Computed values

Task: estimate the DFT-r2SCAN result for Cs2TiI6 (Fm-3m, cubic).
Answer: modulus of elasticity in shear 5 GPa and tensile modulus 14 GPa

Q: What does r²SCAN+rVV10 give for K2Ba3Ag18 (P6/mmm)?
A: The enthalpy of formation is -0.05 eV atom⁻¹.

Task: estimate the DFT-r2SCAN result for Ti2MoFe(210) surface (Fm-3m, cubic).
Answer: E_surf 2.42 J m-2

Task: estimate the DFT-HSE06 result for CaMg5O6 (C2/m, monoclinic).
Answer: theoretical smallest direct band-gap energy E_g,dir 6.17 eV, D_calc 3.54 g/cc and energy relative to the most stable decomposition products 66 meV/atom

Q: What does DFT-r2SCAN give for Ti6Ru6OsAl(01-18) surface (R-3m, rhombohedral)?
A: The E_surf is 3.09 J m-2.

Task: estimate the DFT-r2SCAN result for LiCaLuMg3N4 (P21/m, monoclinic).
Answer: V/N 12.3 Å³/atom

Task: estimate the r²SCAN+rVV10 result for Ca2Ta2O7(111) surface (Fd-3m, cubic).
Answer: E_surf 1.70 J m-2

Task: estimate the r²SCAN+rVV10 result for SrAg3Au2(001) surface (P4/nmm, tetragonal).
Answer: E_surf 0.50 J m-2

Q: What does DFT-r2SCAN give for Ba2In2Ta2O9 (P-3m1)?
A: The theoretical smallest direct band-gap energy E_g,dir is 2.16 eV.

Task: estimate the DFT-r2SCAN result for HoPt(010) surface (Cmcm, orthorhombic).
Answer: WF 3.09 eV

Task: estimate the DFT-r2SCAN result for Li2SnO3 (Fddd).
Answer: bulk modulus B_0 101 GPa

Q: What does RPBE give for Yb2MgMnCo4Ni(101) surface (Imma, orthorhombic)?
A: The RPBE molecular adsorption energy of N2 is -0.60 eV.

Q: What does DFT-r2SCAN give for NaSr4SnSe2S2 (Pmmn)?
A: The bulk modulus B_0 is 39 GPa.

Q: What does the study of a defect (r²SCAN+rVV10, against HSE06's band edges, with one trapped carrier's self-interaction removed) give for P replacing S in Li3Zn4In2AlS10 (P1, triclinic)?
A: The defect formation enthalpy at mid-gap E_F under the growth conditions most favourable to the defect is 0.46 eV.

Q: What does DFT-r2SCAN give for ZnSO4 (F-43m, cubic)?
A: The theoretical band gap is 5.27 eV.

Q: What does DFT-r2SCAN give for CrZr3N6 (Cmc21, orthorhombic)?
A: The modulus of elasticity in shear is 88 GPa and the tensile modulus is 231 GPa.

Task: estimate the r²SCAN+U, with HSE06's ε∞ result for Sr7PbCu16O24 (Pmmm).
Answer: highest zone-centre vibrational frequency including the LO shift 692 cm⁻¹

Task: estimate the DFT-r2SCAN result for Al2Cr3O12 (R-3, rhombohedral).
Answer: net magnetization 0.00 Bohr magnetons per atom

Task: estimate the DFT-HSE06 result for TlRhO2(OH)2 (P21, monoclinic).
Answer: theoretical smallest direct band-gap energy E_g,dir 1.87 eV

Q: What does DFT-HSE06 give for Nb4O5 (P42/nmc, tetragonal)?
A: The theoretical band gap is 0.86 eV.

Q: What does DFT-r2SCAN give for Ca10(O2)(PO4)6 (P1, triclinic)?
A: The hole self-trapping energy is 1.67 eV and the hole polaron level above the VBM is 3.29 eV.

Q: What does r²SCAN+rVV10 give for RbKNaBiTe3(100) surface (P213, cubic)?
A: The E_surf is 0.28 J m-2.

Q: What does DFT-r2SCAN give for Li3Y4AgSe8 (R-3m, rhombohedral)?
A: The modulus of elasticity in shear is 24 GPa and the tensile modulus is 62 GPa.

Q: What does r²SCAN+rVV10 give for Ba2(PO4)Br (Pbcm)?
A: The net magnetization is 0.00 Bohr magnetons per atom.

Q: What does DFT-r2SCAN give for PdCr2O6(10-1) surface (P2/m, monoclinic)?
A: The E_surf is 1.33 J m-2.

Q: What does r²SCAN+rVV10 give for KY2ThSb2Te2 (R-3m, rhombohedral)?
A: The V/N is 32.8 Å³/atom.

Task: estimate the DFT-r2SCAN result for ThCr2Si2-type SrCo2Si2.
Answer: D_calc 5.26 g/cc, energy relative to the most stable decomposition products -10 meV/atom, atomization energy per atom 4.57 eV atom⁻¹ and N(E_F) 0.32 per eV per atom

Q: What does DFT-r2SCAN give for Ta2O5 (I4/mmm)?
A: The net magnetization is 0.00 Bohr magnetons per atom.

Task: estimate the r²SCAN+rVV10 result for AgGaP2S6(031) surface (P21, monoclinic) (remark: may be polar).
Answer: E_surf 0.38 J m-2

Q: What does r²SCAN+rVV10 give for SrCaN(0001) surface (R-3m, rhombohedral) (a different cut)?
A: The WF is 3.51 eV.

Q: What does DFT-r2SCAN give for Sc2WO6 (P42/mnm, tetragonal)?
A: The modulus of elasticity in shear is 94 GPa and the tensile modulus is 244 GPa.

Q: What does r²SCAN+U+rVV10 give for CuGeO3 (C2/m, monoclinic)?
A: The V/N is 12.3 Å³/atom.
When CuGeO3 (Pmma) is measured, the volume is 11.98 Å³/atom (diffraction).